vdW-DF2 predicts that GdIn3 in Pm-3m has a spin moment of Gd of 6.98 μB.
HSE06+D3 predicts that CsGdHgSe3 in Cmcm has a spin moment of Gd of 7.01 μB.
DFT-HSE06 gives orthorhombic GdFeO3 a spin moment of Gd of 6.87 μB and a spin moment of Fe of 3.98 μB.
DFT-PBEsol predicts that Ba3Gd2P4S16 in Pbcn has a spin moment of Gd of 6.89 μB.
vdW-DF3-opt2 gives Gd(NO3)(OH)2 in P21 a spin moment of Gd of 6.84 μB.
revPBE+D3 predicts that hcp Gd has a spin moment of Gd of 7.25 μB. Measurements on it find an ordered moment of 6.44 μB (single crystal, for Gd, local 4f moment by spin density integration, below saturation at unstated measurement temperature, excludes conduction electron polarization, polarized neutron diffraction).
revPBE gives Gd2CuO4 in I4/mmm a spin moment of Gd of 6.79 μB and a spin moment of Cu of 0.00 μB.
vdW-DF-cx predicts that GdScO3 in Pnma has a spin moment of Gd of 6.79 μB.
DFT-r2SCAN gives GdVO4 in I41/amd a spin moment of Gd of 6.88 μB.
optB86b-vdW predicts that GdNi in Cmcm has a spin moment of Gd of 6.97 μB and a spin moment of Ni of 0.03 μB. Experimentally, it has an ordered moment of 0.12 μB (for Ni, roughly, spin and orbital parts together, opposite to the Gd moments, at 25 K, by x-ray magnetic circular dichroism, on a polycrystal).
B3LYP predicts that Gd5Si3 in P6_3/mcm has a spin moment of Gd of 7.31 μB.
r2SCAN+D4 gives GdCd4O(BO3)3 in Cm a spin moment of Gd of 6.84 μB.
BLYP gives GdB6 in Pm-3m a spin moment of Gd of 6.73 μB. As measured, it has an ordered moment of 6.9 μB (for Gd, by neutron diffraction).
r2SCANh gives CsGdZnTe3 in Cmcm a spin moment of Gd of 7.05 μB.
RPBE gives half-Heusler GdPdBi a spin moment of Gd of 6.96 μB.
PBE0 predicts that Gd3Ga5O12 garnet has a spin moment of Gd of 6.89 μB.
r2SCAN+D4 gives GdRh in Pm-3m a spin moment of Gd of 7.08 μB and a spin moment of Rh of 0.34 μB.
DFT-PBE predicts that GdAg2 in I4/mmm has a spin moment of Gd of 6.99 μB.
optB88-vdW gives GdAs in Fm-3m a spin moment of Gd of 6.93 μB.
DFT (LDA) predicts that GdFe3(BO3)4 in R32 has a spin moment of Gd of 6.78 μB and a spin moment of Fe of 3.63 μB.
DFT-r2SCAN gives GdPd3 in Pm-3m a spin moment of Gd of 7.02 μB.
rVV10 predicts that GdAgGe in P-62m has a spin moment of Gd of 6.95 μB.
rVV10 predicts that GdAl2 in Fd-3m has a spin moment of Gd of 7.15 μB.
rVV10 predicts that scheelite-type LiGdF4 has a spin moment of Gd of 6.82 μB.